formula & space group & case & functional & remark & volume [Å³/atom] & experiment \\
\hline
AlB2-type scandium diboride & - & ε_[1-100] = -0.5%, uniaxial & MACE-MPA-0 (machine-learned potential) & - & 10.0 & unstrained ScB2 (P6/mmm): volume = 10.08 Å³/atom (diffraction) \\
Mg2SSe & P3m1 & - & PET-OMAD-S (machine-learned potential) & - & 24.3 & - \\
tetragonal Ti-Mo-Ru compound TiMoRu2 & P4/mmm & ε_[001] = +1%, uniaxial & PET-OMAD-S (machine-learned potential) & - & 14.2 & - \\
monoclinic Pt3PdGe2Si2 & Pm & +2.4% (001) biaxial strain & MACE-MPA-0 (machine-learned potential) & - & 16.2 & - \\
CdZnS2 & P3m1 & - & CHGNet 0.3.0+D3(BJ) (machine-learned potential) & - & 22.1 & - \\
Cd6S5Se & P3m1 & +1.6% biaxial strain in the (10-10) plane & DFT-PBEsol & - & 25.5 & - \\
orthorhombic Mn-Fe-Co-Ni compound MnFeCo2Ni4 & Pmm2 & +2.25% (001) biaxial strain & DFT-PBEsol & - & 10.8 & - \\
WMoN2 & P-3m1 & -0.5% biaxial strain in the (0001) plane & DFT-PBEsol & - & 9.8 & - \\
delafossite RhCuO2 & - & +3.6% (0001) biaxial strain & PET-OMAD-S (machine-learned potential) & - & 12.0 & unstrained RhCuO2 (R-3m): volume = 11.71 Å³/atom (diffraction) \\
rhombohedral SnGeSSe & R3m & - & DFT-r2SCAN & - & 24.7 & - \\
Si5CGe4 & R3m & +1% uniaxial strain along [1-100] & DFT-r2SCAN & - & 19.3 & - \\
Ag2BiAsSnS6 & P312 & - & SevenNet-l3i5 (machine-learned potential) & - & 22.6 & - \\
rhombohedral Ag-Al compound AgAl & R-3m & - & DFT-PBE & - & 17.0 & volume = 17.18 Å³/atom (diffraction) \\
trigonal lanthanum yttrium sulfide & P3m1 & ε_[11-20] = -0.5%, uniaxial & DFT (LDA) & - & 23.5 & - \\
rocksalt nickel monoxide & - & +2% (001) biaxial strain & MACE-MPA-0 (machine-learned potential) & not the ground state & 9.8 & unstrained NiO (Fm-3m): volume = 9.11 Å³/atom (diffraction) \\
orthorhombic Ti2SiGe3 & C222 & -2% (001) biaxial strain & DFT-PBEsol & - & 14.6 & - \\